Calculated properties

| compound | space group | method | volume [Å³/atom] | expt. |
|---|---|---|---|---|
| Mn₃Se₄ (manganese selenide) | Fd3̄m | r2SCAN+rVV10 | 21.9 | - |
| matlockite-type barium fluoride chloride | - | DFT (r2SCAN) | 23.4 | volume 23.56 Å³/atom (diffraction) |
| SrYCo₂O₆ (strontium yttrium cobalt oxide) | Imm2 | DFT (r2SCAN) | 10.8 | - |
| TiReB4 | P63mc | DFT-PBE | 9.0 | - |